First-principles data

compound  symmetry  case  method  remark  result  observed
ordered Cd0.5Zn0.5O  P3m1  (0001) in-plane biaxial strain of -2.25%  DFT-HSE06  -  calculated VBM–CBM gap 1.41 eV  -
Sb  R-3m  initial space group P21/m  PBE+D3(BJ)  -  V/N 28.7 Å³/atom  Sb (Pm-3m): volume = 31.55 Å³/atom (diffraction)
YScTa2O8  C2  -  DFT (LDA)  -  min. O–1NN distance 1.867 Å; distance from O to its farthest first-shell neighbor 1.955 Å  -
24R-SiC  R3m  +2.4% uniaxial strain along [1-100]  Tersoff (force field)  -  V/N 10.5 Å³/atom  unstrained SiC (24-layer polytype, R3m): volume = 10.37 Å³/atom (diffraction)
WReSe4  P-6m2  -  DFT-PBEsol  doubtful: it includes the strain energy of another functional's geometry  formation energy from the elements -0.34 eV/atom  -
Ta2S5  C2/m  -  PET-OMAD-S (machine-learned potential)  doubtful: it relaxed to a cell whose proportions differ from the given one's by over 8%; without LO-TO splitting  ω_max(Γ) 427 cm⁻¹  -
HfWN2  P-6  +0.8% biaxial strain in the (0001) plane  SevenNet-l3i5 (machine-learned potential)  -  V/N 11.9 Å³/atom  -
zinc blende AlP  -  +2.4% uniaxial deformation along [110]  GW (G₀W₀@PBE)  -  calculated VBM–CBM gap 2.20 eV  unstrained AlP (F-43m): band gap = 2.45 eV (300 K, indirect)
AsSbSeTe2  -  freestanding sheet, under an in-plane biaxial strain of +3%  DFT-PBE  -  average distance from each atom to its closest neighbor 2.934 Å; geometric thickness (center to center of the outermost atoms) 6.678 Å; min. Sb–1NN distance 3.003 Å; distance from Sb to its farthest first-shell neighbor 3.024 Å  -
MoReSe4  P-6m2  external pressure of 6 GPa  r²SCAN+D3(BJ)  -  cell length a 3.234 Å; length of lattice vector c 12.24 Å; volumetric mass density 8.955 g cm⁻³; average distance from each atom to its closest neighbor 2.501 Å; min. Mo–1NN distance 2.504 Å; distance from Mo to its farthest first-shell neighbor 2.504 Å  -
Ta2Nb2V2C5N  Pm  +2% biaxial strain in (001), no Poisson relaxation  DFT (LDA)  -  density of states within about 0.4 eV of the Fermi energy 0.485 states/eV per atom  -
β-Pt2Si  -  -  DFT-PBEsol  -  density of states within about 0.2 eV of the Fermi energy 0.205 states/eV per atom  -
NiCuAl  I4mm  -  RPBE  -  density of states within about 0.2 eV of the Fermi energy 0.462 states/eV per atom; ⟨v_F⟩ 6.454 10⁵ m/s  -
Si2N2O  Cmc2_1  +1% uniaxial deformation along [100]  PET-OMat-S (machine-learned potential)  without LO-TO splitting  ω_max(Γ) 1029 cm⁻¹  -
ordered In0.2Al0.8P0.5Sb0.5  Cm  -  PET-OMAD-S (machine-learned potential)  without LO-TO splitting  ω_max(Γ) 417 cm⁻¹  -
fluorite CaF2  -  -  DFT-HSE06  -  calculated VBM–CBM gap 9.15 eV  band gap = 11.92 eV
ordered Hg0.2Zn0.8Se0.8Te0.2  Imm2  -  DFT-PBE  -  distance from Te to its farthest first-shell neighbor 2.639 Å  -
ordered Na0.5Li0.5MgF3  Amm2  external pressure of 10 GPa  DFT-r2SCAN  -  directionally averaged hole effective mass (harmonic mean) 2.289 m_0  -
ordered Hf0.5Zr1.5WN3  P-3m1  -  DFT-PBE  -  density of states within about 0.4 eV of the Fermi energy 0.405 states/eV per atom  -
cubic Laves phase Au2Pb  -  (001) in-plane biaxial strain of -1.6%  DFT-r2SCAN  doubtful: the k-mesh, or the interpolation on it, may be too coarse  V/N 21.4 Å³/atom  unstrained Au2Pb (Fd-3m): volume = 20.75 Å³/atom (diffraction)
ordered Mg0.25Cd0.25Zn0.5Se  Amm2  -  SevenNet-l3i5 (machine-learned potential)  -  softest optical mode frequency at q = 0 (negative if unstable) 22.31 cm⁻¹  -
La2YAl3O9  Cmmm  +3% biaxial strain in the (001) plane  DFT-PBE  -  distance from Al to its farthest first-shell neighbor 1.967 Å; (001) out-of-plane strain -2.027 %  -
ScGe2SbTe5  P3m1  (0001) in-plane biaxial strain of +3%  rev-vdW-DF2  -  (0001) out-of-plane strain -2.451 %  -
rhombohedral MnBi2Se4  -  -  LDA (VWN)+U  -  highest spin moment of any atom 4.545 μB  MnBi2Se4 (C2/m): ordered moment = 3.45 μB (single crystal, for Mn, 4.2 K, single-crystal neutron diffraction)